Computed values

[r²SCAN+rVV10] Al2O2Se (Cmc21): volume per atom = 15.3 Å³/atom
[DFT-PBEsol] Y₃N₂S (P3̄m1): volume per atom = 16.2 Å³/atom
[DFT-r2SCAN] ZnGaON (P3m1): volume per atom = 11.6 Å³/atom
[DFT-r2SCAN] Lu₅YN₄ (P3̄m1): volume per atom = 16.7 Å³/atom
[DFT-r2SCAN] Mg3CuGa4 (P4/mmm): volume per atom = 17.0 Å³/atom
[DFT-r2SCAN] Tc (Pm-3n): volume per atom = 14.4 Å³/atom; vs experiment: Tc (P63/mmc): volume 14.30 Å³/atom (diffraction)
[DFT-r2SCAN] ScWMoB6 (R3m): volume per atom = 9.3 Å³/atom
[DFT-r2SCAN] LaTaO₄ (Pca2₁): volume per atom = 13.6 Å³/atom; vs experiment: LaTaO4 (Cmc21): volume 13.61 Å³/atom (diffraction)
[DFT-r2SCAN] Bi2MoO6 (Pca21): volume per atom = 13.9 Å³/atom; vs experiment: volume 13.59 Å³/atom (diffraction)
[DFT-HSE06] PtGa₂O₅ (C2/m): volume per atom = 12.2 Å³/atom
[r²SCAN+rVV10] LaYTe₄S₂ (Amm2): volume per atom = 27.7 Å³/atom
[DFT-r2SCAN] MgCu₂ (P6₃/mmc): volume per atom = 14.0 Å³/atom; vs experiment: MgCu2 (Fd-3m): volume 14.42 Å³/atom (diffraction)
[r²SCAN+rVV10] ordered Sn₀.₅Ge₀.₅Te₀.₅Se₀.₅ (Pmn2₁): volume per atom = 27.9 Å³/atom
[DFT-r2SCAN] ThMnSbN (P4/nmm): volume per atom = 21.4 Å³/atom
[DFT-r2SCAN] Ti₈CN₄ (P4̄m2): volume per atom = 11.7 Å³/atom
[DFT-r2SCAN] Mg₂BN₂Cl (R3̄m): volume per atom = 13.4 Å³/atom; vs experiment: Mg2BN2Cl (Pbca): volume 14.26 Å³/atom (diffraction)